When Tl4GeS4 (phase not stated) is measured, the band gap is 2.1 eV. Calculations on Tl4GeS4 (space group Cc) with r2SCAN yield a theoretical VBM–CBM gap of 2.08 eV.
With HSE06, we obtain for AgZn3GaS5 (space group C222_1) a theoretical minimum direct band gap of 2.52 eV.
Calculations on Hf4TaN4 (space group I4/m) with r2SCAN yield a ΔEf of -1.63 eV atom⁻¹.
Calculations on the (101) surface of CoPd (space group P4/mmm) with r2SCAN yield an E_vac − EF of 4.76 eV.
Calculations on the ScTiB4 (10-12) surface (space group P6/mmm) with r2SCAN yield a γ_surf of 2.86 J/m².
When AgVP2Se6 (C2) is measured, the volume is 23.35 Å³/atom (diffraction). With r2SCAN+rVV10, we obtain for AgVP2Se6 (space group P1) a cell volume per atom of 23.5 Å³ per atom.
Calculations on the Sc3Ge4 (010) surface (space group Cmcm) with r2SCAN (remark: on (010), with the saddle 0.07 eV below the gas) yield a DFT-r2SCAN reaction barrier for NH3 dissociation starting from the free molecule and clean surface of 0.00 eV.
Calculations on Sc4C2S (space group Cmcm) with r2SCAN+rVV10 yield a ΔEf of -1.12 eV atom⁻¹.
Calculations on SrRhGa4Ge2 (space group P4/mmm) with r2SCAN yield a crystal density of 6.61 g cm⁻³, an energy relative to competing phases of 27 meV/atom, an E_coh of 3.75 eV atom⁻¹ and a total DOS at the Fermi energy of 0.23 per eV per atom.
Calculations on the Sm2Ru (001) surface (space group Pnma) with r2SCAN yield an energy of fluorine adsorption with the regularized-restored SCAN (r²SCAN) functional of -2.79 eV.
Calculations on Mn2Al3Si2 (space group Cm) with r2SCAN yield a ΔEf of -0.14 eV atom⁻¹.
With r2SCAN, we obtain for Ni2InO4 (space group Fd-3m) a highest magnetic moment on any atom of 1.32 μ_B, a spontaneous magnetization of 0.46 T, an absolute value of the spin polarization at EF of 100 % and a magnetic energy difference ΔE = E_other − EFM (lowest-energy other order) of 10 meV per magnetic atom.
Measurements on NaMo6Se8 (R-3) find a volume of 20.66 Å³/atom (300 K, diffraction). Calculations on NaMo6Se8 (space group R-3) with LDA yield a cell volume per atom of 19.6 Å³ per atom.
Calculations on M-type lutetium tantalate (start: r²SCAN) with GW (G0W0@r2SCAN) yield a theoretical VBM–CBM gap of 6.35 eV.
Calculations on Nb3SiN (space group Cmcm) with r2SCAN yield a lowest antisite pair formation energy of 5.22 eV.
With r2SCAN, we obtain for PrVO4 (praseodymium orthovanadate) (space group I4_1/amd) a modulus of rigidity (G) of 40 GPa and a modulus of elasticity in tension of 109 GPa.
With RPBE, we obtain for the In2Sn5Bi2 (40-1) surface (space group C2/m) (remark: perhaps lowered by a distortion) a γ_surf of 0.16 J/m².
Calculations on Lu2Co2P2N (space group C2/m) with r2SCAN yield a B0 of 137 GPa.
With r2SCAN, we obtain for TmCu4Ge2 (space group P42/mnm) (remark: 4f moments left out) a net spin moment of 0.00 μ_B/atom.
With r2SCAN, we obtain for ScCo2B2 (space group I4/mmm) a net spin moment of 0.00 μ_B/atom.
With HSE06, we obtain for ScGaN2 (space group Pna21) a cell volume per atom of 12.7 Å³ per atom.
With r2SCAN, against HSE06's band edges, we obtain for Rh_V in Zn4V2O9 (space group P2_1) a donor CTL below the CB minimum of 2.79 eV.
With HSE06, we obtain for KCu2NbSe4 (space group Ama2) a theoretical minimum direct band gap of 2.25 eV and a theoretical band gap including spin-orbit coupling of 2.22 eV.
Calculations on Pt6GaGe (space group I-42m) with r2SCAN yield a ΔEf of -0.40 eV atom⁻¹.